When Ti<sub>4</sub>MoRh<sub>3</sub> (space group P4/mmm) is calculated with r2SCAN, the volume is 15.0 Å³/atom.
When AgAu<sub>5</sub>Sn<sub>4</sub>Sb<sub>4</sub> (space group P-1) is calculated with PET-MAD-S 1.6 (machine-learned potential), the volume is 24.5 Å³/atom.
We ran AM05 on RbAu3Se2 (space group P-3m1) and found that its volume is 30.4 Å³/atom. In the lab, it shows a volume of 28.17 Å³/atom (diffraction).
We ran r2SCAN on HfVBi (space group I4/mmm) and found that its volume is 21.5 Å³/atom.